Simulation summary

| compound | symmetry | case | method | remark | result | expt. |
|---|---|---|---|---|---|---|
| Al$_{2}$GaN$_{2}$As | No. 107 | - | rMS-RPBEl | - | refractive index at 193 nm 1.913; extinction coefficient k at 193 nm 1.988 | - |
| Pt$_{4}$Ag$_{3}$Sn intermetallic | No. 139 | - | GGA-PBEsol | doubtful: two programs disagree under PBEsol | refractive index at 193 nm 1.582 | - |
| ScAuGa intermetallic | No. 187 | - | GGA-PBEsol | doubtful: two programs disagree under PBEsol | refractive index at 193 nm 1.282 | - |
| potassium magnesium iridium chloride (KMgIrCl$_{6}$) | No. 149 | - | GGA-PBEsol | - | refractive index at 193 nm 1.712; extinction coefficient k at 193 nm 0.949; directionally averaged long-wavelength refractive index 1.768; optical anisotropy Δn (n$_{e}$ − n$_{o}$) -0.181 | - |
| gamma-GeTe | No. 62 | under an applied pressure of 4 GPa | r²SCAN+rVV10 | - | refractive index at 193 nm 1.712; extinction coefficient k at 193 nm 1.706 | GeTe (distorted rock-salt, R3m) at ambient pressure: refractive index 6 (electronic part, low-frequency (long-wavelength) limit) |
| Tl$_{2}$Al$_{2}$Se$_{3}$S | No. 6 | - | mBEEF | doubtful | refractive index at 193 nm 1.859 | - |
| CePtPO | No. 129 | - | GGA-PBEsol | doubtful | refractive index at 193 nm 2.125 | - |
| Au4Ge | P4/nbm | - | GGA-PBEsol | doubtful: two programs disagree under PBEsol | refractive index at 193 nm 1.383 | - |
| Mo2Cu3 | P4/nmm | - | GGA-PBEsol | - | refractive index at 193 nm 1.000 | - |
| lead zirconium titanium oxide (Pb$_{2}$ZrTiO$_{6}$) | No. 123 | - | GGA-PBEsol | - | refractive index at 193 nm 2.266; extinction coefficient k at 193 nm 2.023; directionally averaged long-wavelength refractive index 2.759 | PbZr0.5Ti0.5O3 (alloy, P4mm): refractive index 2.54 (film, ellipsometry at 633 nm) |
| GaB$_{3}$N$_{3}$P | No. 38 | - | r²SCAN | - | refractive index at 193 nm 1.422; extinction coefficient k at 193 nm 1.271 | - |
| calcium zinc arsenide (CaZn$_{2}$As$_{2}$) | No. 129 | - | GGA-PBEsol | doubtful: two programs disagree under PBEsol | refractive index at 193 nm 1.214 | - |
| BaCdNH | No. 186 | - | GGA-PBEsol | doubtful: two programs disagree under PBEsol | refractive index at 193 nm 1.766 | - |
| gallium aluminum phosphide (Ga$_{4}$AlP$_{5}$) | No. 119 | under an applied pressure of 1.5 GPa | GGA-PBEsol | doubtful | refractive index at 193 nm 1.134 | - |
| NiAg$_{8}$ intermetallic | No. 139 | [001]–[100] shear strain: +6.75% | GGA-PBEsol | doubtful: two programs disagree under PBEsol | refractive index at 193 nm 1.018 | - |
| Ag4CuAl5 | P4/mmm | - | GGA-PBEsol | doubtful: two programs disagree under PBEsol | refractive index at 193 nm 0.880 | - |
| Ir$_{4}$As$_{4}$TeS$_{3}$ | No. 146 | - | GGA-PBEsol | - | refractive index at 193 nm 1.948; extinction coefficient k at 193 nm 2.498; directionally averaged long-wavelength refractive index 4.102 | - |
| SrPdH6 | R-3m | - | GGA-PBEsol | - | refractive index at 193 nm 1.694; extinction coefficient k at 193 nm 0.918; directionally averaged long-wavelength refractive index 2.441; optical anisotropy Δn (n$_{e}$ − n$_{o}$) 0.081 | - |
| cesium rubidium lanthanum oxide (CsRbLa$_{2}$O$_{4}$) | No. 187 | - | GGA-PBEsol | - | refractive index at 193 nm 2.130; extinction coefficient k at 193 nm 1.054; directionally averaged long-wavelength refractive index 2.012; optical anisotropy Δn (n$_{e}$ − n$_{o}$) -0.119 | - |
| Au3InSb2 | Cmcm | +2% uniaxial strain along [100] | GGA-PBEsol | doubtful: two programs disagree under PBEsol | refractive index at 193 nm 0.963 | - |
| calcium rhodium carbide (CaRhC) | No. 131 | - | GGA-PBEsol | - | refractive index at 193 nm 1.589; extinction coefficient k at 193 nm 1.013 | - |
| PtPdNiGa | Pmmm | - | r²SCAN | doubtful: two programs disagree under PBEsol | refractive index at 193 nm 1.639 | - |
| CsClF$_{6}$ | No. 166 | - | r²SCAN | doubtful: two programs disagree under PBEsol | refractive index at 193 nm 2.041; extinction coefficient k at 193 nm 0.006 | - |
| KAuSe$_{2}$O$_{8}$ | No. 2 | - | GGA-PBEsol | - | refractive index at 193 nm 2.089; extinction coefficient k at 193 nm 0.342; directionally averaged long-wavelength refractive index 1.747 | - |